Simulation summary

1. Pb2ZrTiO6 [Pmm2]: GGA-PBE lattice constant a 4.066 Å, lattice constant b 5.776 Å, lattice constant c 5.943 Å, density 7.727 g/cm³, mean distance to the nearest neighbour 2.050 Å
2. CuCo4AlSe8 [F-43m], -1% uniaxial strain along [111]: GGA-PBE energy relative to the unstrained cell 0.720 meV/atom, uniaxial stress, positive in tension -1.221 GPa
3. monoclinic MgHgZn2Te4 [Cm]: GGA-PBEsol (remark: doubtful: it includes the strain energy of another functional's geometry) formation energy -0.50 eV/atom
4. perovskite potassium metatantalate, (001) plane strained biaxially by -0.8%: GGA-PBEsol calculated band gap 2.10 eV [experiment: unstrained KTaO3 (Pm-3m): band gap 3.5 eV (powder, diffuse reflectance)]